Within r2SCAN+U, FeO₄Ta (space group I4₁md) is found to have a density of 7.47 g/cm³ and an energy above competing phases of 18 meV/atom.
Within HSE06, SrBiO2Cl (space group Cmcm) is found to have a calculated least direct gap of 4.65 eV. When it is measured, the band gap is 3.5 eV (powder).
ClMnSe₂Sn (space group C2/m) was studied in r2SCAN+rVV10, where its largest atomic moment equals 4.35 μB, its magnetisation equals 0.41 T, its size of the spin polarisation at Fermi level equals 33 % and its lead of parallel spins over the best other order equals 40 meV per magnetic atom.
Within r2SCAN+U, KMnNO₄ (space group R3̄) is found to have a largest atomic moment of 4.11 μB, a magnetisation of 0.00 T and a lead of parallel spins over the best other order of -108 meV per magnetic atom.
KSb(AsO4)2 (space group C2/m) was studied in r2SCAN, where its density equals 4.00 g/cm³, its energy above competing phases equals -9 meV/atom and its cohesive energy equals 4.13 eV/atom.
Within r2SCAN, Cr3ReB2 (space group Pma2) is found to have a formation energy of -0.25 eV/atom.
PbBi2O6 (space group P-31m) was studied in r2SCAN+rVV10, where its density equals 8.44 g/cm³, its energy above competing phases equals 89 meV/atom and its cohesive energy equals 3.85 eV/atom.
Within r2SCAN, Rh₃Ti₂Zr₃ (space group P6₃/mcm) is found to have a density of 7.92 g/cm³, an energy above competing phases of 31 meV/atom, a cohesive energy of 6.03 eV/atom and a states at Fermi level of 0.90 per eV per atom.
Cl₂F₆ISb (space group P2/c) was studied in r2SCAN+D4, where its formation energy equals -1.79 eV/atom.
CoRuP (space group F-43m) was studied in r2SCAN, where its shear modulus equals 67 GPa and its Young's modulus equals 182 GPa.
C₂I₉La₅ (space group Iba2) (gap: HSE06, wavelength: 589, thickness: 500) was studied in r2SCAN+rVV10 with independent particles and HSE06's gap, at long wavelengths, where its long-wave refractive index by independent particles equals 2.41 and its long-wave birefringence by independent particles equals 0.125.
CrF₄Mn (space group I4/mcm) was studied in r2SCAN+rVV10, where its magnetic moment equals 0.17 μB/atom.
Na₃O₁₂Sc₂V₃ (space group Ia3̄d) was studied in DD-r2SCANH, where its excess of the least direct gap over the band gap by DD-r2SCANH equals 0.00 eV.
Within r2SCAN+rVV10, Cs2IrCl6 (space group I4/mmm) is found to have a spin polarisation of a current along its best direction of 0.0 %, a largest altermagnetic splitting of 0.00 eV and a mean altermagnetic splitting of 0.000 eV.
Within r2SCAN, Sr4FeScO8 (space group P4/mmm) is found to have a largest atomic moment of 2.86 μB, a magnetisation of 0.25 T, a size of the spin polarisation at Fermi level of 85 % and a lead of parallel spins over the best other order of 15 meV per magnetic atom.
Within HSE06, Br₃CsSr (space group Cmcm) is found to have a calculated band gap of 5.77 eV.